[HSE06] (10-10)-oriented InPdHf surface (P-62m), 6.6 Å film (remark: doubtful: it includes the strain energy of another functional's geometry): specific surface energy = 1.83 J m⁻²
[HSE06] hexagonal TiBaO3, sodium dopant on a barium site (site 1 of 2), 1 in 6 (remark: doubtful): calculated width of the largest electronic gap close to EF = 1.594 eV; vs experiment: undoped TiBaO3 (perovskite, P4mm): band gap 3.3 eV (approximate)
[MGGAC] Cu2Ce2Mg (P4/mbm), calcium dopant on a magnesium site, 1 in 6 (remark: doubtful: the cells may be in different spin or electronic states, so their differences needn't come from the stated change): total spin moment ms of the cell = 13.71 Bohr magnetons, maximum spin magnetic moment on a single atom = 1.036 Bohr magnetons
[PET-OMat-S (machine-learned potential)] NiTiSi2 (P4/nmm): bulk modulus = 136 GPa
[PBEsol] RhSmSi3 (I4mm): unit cell dimension a = 4.161 Å, c-axis lattice parameter = 9.804 Å
[PBEsol+D3(BJ)] MgZnGa4O8 (R3m): calculated width of the largest electronic gap close to EF = 2.155 eV, calculated ε(lowest unoccupied) − ε(highest occupied) = 2.155 eV; vs experiment: Zn0.5Mg0.5Ga2O4 (alloy, spinel, Fd-3m): optical gap 4.75 eV (single crystal, optical absorption)
[r2SCAN+SOC] In9La2Ca (P4/mmm), neutral indium vacancy (site 4 of 4), 24-atom cell, from the pure elements: energy of formation = 1.08 eV
[r²SCAN] Al2InAs3 (Cmc21), neutral aluminum vacancy, 36-atom cell, from the pure elements: energy of formation = 4.48 eV
[PBEsol+SOC] skutterudite Ru4TbP12: N(E) within ~0.4 eV of EF = 0.454 states/eV per atom, maximum spin magnetic moment on a single atom = 5.596 Bohr magnetons, largest magnitude of the atomic orbital moment μL = 1.722 Bohr magnetons
[HSE06] PtLi2H6 (Fm-3m), iron dopant on a platinum site, 1 in 8: calculated ε(lowest unoccupied) − ε(highest occupied) = 3.378 eV, total spin moment ms of the cell = 2 Bohr magnetons, maximum spin magnetic moment on a single atom = 2.194 Bohr magnetons
[mBJ] Zn2MgO3 (I4/mmm): calculated width of the largest electronic gap close to EF = 3.477 eV, calculated ε(lowest unoccupied) − ε(highest occupied) = 3.477 eV; vs experiment: Zn2MgO3 (alloy, P63mc): band gap 3.99 eV (film, optical transmission)
[r2SCAN+D3(BJ)] (110)-oriented V2Mg2O7 surface (C2/m), 10.1 Å film: calculated Eg (direct) = 3.263 eV
[PBEsol] V3B2 (P4/mbm), gold dopant on a vanadium site (12-fold site), 1 in 18: N(E) within ~0.4 eV of EF = 0.437 states/eV per atom
[HSE06] Ca8Sr3Ba3 (P-1), neutral strontium on the calcium site (next to 4 Ba, 6 Ca and 2 Sr), 28-atom cell, from the pure elements (remark: doubtful: it includes the strain energy of another functional's geometry): energy of formation = 0.03 eV
[SevenNet-0 (machine-learned potential)] BaIrO3 (C2/c), Sc substituting for Ba (10-fold site), 1 in 6: ΔE_sub = -0.88 eV
[WC] AlGa6AsSb6 (R3m), neutral aluminum on the antimony site (site 5 of 6), 42-atom cell, from the pure elements (remark: doubtful: it includes the strain energy of another functional's geometry): energy of formation = 1.51 eV
[HSE06] Zn4Cd2S3Se3 (Pmm2), bismuth dopant on a selenium site (site 2 of 3), 1 in 6 (remark: doubtful: the cell isn't fully relaxed): calculated width of the largest electronic gap close to EF = 0.768 eV, calculated ε(lowest unoccupied) − ε(highest occupied) = 0.000 eV
[PBEsol] Nb2Si2BiSb (P4mm): V/N = 18.5 Å³ per atom
[PBEsol] CaNbO3 (R3c): bulk modulus = 166 GPa
[HISS] (0001)-oriented Sr7Ba2 surface (P-3m1), 12.3 Å film: calculated band gap = 0.00 eV
[SevenNet-0 (machine-learned potential)] WVTi3C5 (R3m), boron dopant on a carbon site (site 4 of 5), 1 in 20: ΔE_sub = -0.51 eV
[PBEsol] (110)-oriented Nb3CN2 surface (P21), 8.8 Å film: calculated band gap = 0.00 eV
[WC] NiCo3TaZr (R3m) (remark: doubtful: it includes the strain energy of another functional's geometry): enthalpy of formation = -0.28 eV/atom
[HSE06+D3] TiHfS4 (C2/m), 2D sheet, 1 layer: E_vac − E_VBM = 6.64 eV